Computed values

calcite-type aluminium orthoborate by the RPA on the bulk modulus (on r2SCAN's orbitals) => bulk modulus K calculated within the RPA 220 GPa [lab value: bulk modulus 207.2 GPa (synchrotron powder XRD in a diamond anvil cell at room temperature)]
ZnGaAlTe4 [I-4] by the RPA on the bulk modulus (on r2SCAN's orbitals) => bulk modulus K calculated within the RPA 37.4 GPa
tetragonal Zn$_2$SiSe$_4$ [I-4] by the RPA on the bulk modulus (on r2SCAN's orbitals) => bulk modulus K calculated within the RPA 46.4 GPa
rhombohedral Li$_4$BaBi$_2$ [R-3m] by the RPA on the bulk modulus (on r2SCAN's orbitals) => bulk modulus K calculated within the RPA 29.5 GPa
hexagonal Sc$_2$AsSe [P6$_3$/mmc] by the RPA on the bulk modulus (on r2SCAN's orbitals) => bulk modulus K calculated within the RPA 88.3 GPa
hexagonal Sc$_2$SnN [P6$_3$/mmc] by the RPA on the bulk modulus (on r2SCAN's orbitals) => bulk modulus K calculated within the RPA 122 GPa
rhombohedral CdInPS [R3m] by the RPA on the bulk modulus (on r2SCAN's orbitals) => bulk modulus K calculated within the RPA 67.2 GPa
orthorhombic ZrTi$_2$O [Cmmm] by the RPA on the bulk modulus (on r2SCAN's orbitals) => bulk modulus K calculated within the RPA 150 GPa
MoZnAl2 [I-4m2] by the RPA on the bulk modulus (on r2SCAN's orbitals) => bulk modulus K calculated within the RPA 138 GPa
rhombohedral ordered ScTe$_{0.5}$S$_{0.5}$ [R3m] by the RPA on the bulk modulus (on r2SCAN's orbitals) => bulk modulus K calculated within the RPA 85.7 GPa
orthorhombic YPtCu [Cmcm] by the RPA on the bulk modulus (on r2SCAN's orbitals) => bulk modulus K calculated within the RPA 110.6 GPa
cubic YTh$_3$As$_4$ [Pm-3m] by the RPA on the bulk modulus (on r2SCAN's orbitals) => bulk modulus K calculated within the RPA 105 GPa